1. CdZnS2 in P3m1, +0.75% uniaxial strain along [1-100]: Stillinger-Weber (force field) average volume per atom 22.2 Å³ per atom
2. hcp Nb in P63/mmc: LDA average volume per atom 17.5 Å³ per atom; vs experimental value: Nb (Im-3m): volume 18.56 Å³/atom (diffraction)
3. MnFeAs in P4/nmm, tetragonal, biaxially strained by +1.5% in the (001) plane: PET-OMat-S (machine-learned potential) average volume per atom 13.9 Å³ per atom; vs experimental value: unstrained MnFeAs (P4/nmm): volume 14.00 Å³/atom (diffraction)
4. natrite (disodium carbonate), biaxially strained by +1% in the (010) plane: PBEsol average volume per atom 11.6 Å³ per atom; vs experimental value: unstrained Na2CO3 (C2/m): volume 11.39 Å³/atom (110 K, diffraction)
5. HfSiC2 in P63mc, +3% uniaxial strain along [11-20]: PBEsol average volume per atom 13.1 Å³ per atom
6. FeCoNi in Amm2, orthorhombic, biaxially strained by -3% in the (001) plane: EAM (force field) average volume per atom 10.9 Å³ per atom
7. Ba<sub>3</sub>BPO<sub>3</sub> in P6<sub>3</sub>/mmc, hexagonal, biaxially strained by -1% in the (0001) plane: PET-MAD-S 1.6+D3(BJ) (machine-learned potential) average volume per atom 21.8 Å³ per atom; vs experimental value: unstrained Ba3BPO3 (P63/mmc): volume 22.13 Å³/atom (diffraction)
8. TaW4Mo3 in Cmmm: PBEsol average volume per atom 15.7 Å³ per atom
9. tetragonal silver gallium disulfide, biaxially strained by +1% in the (001) plane: LDA average volume per atom 20.6 Å³ per atom; vs experimental value: unstrained AgGaS2 (I-42d): volume 21.30 Å³/atom (diffraction)
10. Hf<sub>2</sub>TaNbC<sub>4</sub> in P4mm, tetragonal: PET-OMAD-S (machine-learned potential) average volume per atom 11.6 Å³ per atom
11. Ca<sub>2</sub>H<sub>2</sub>ClBr in P4mm, tetragonal: r2SCAN+D3(BJ) average volume per atom 17.7 Å³ per atom
12. PtMo<sub>3</sub>Te<sub>8</sub> in Pmm2, orthorhombic, biaxially strained by -0.75% in the (010) plane: rVV10 average volume per atom 26.7 Å³ per atom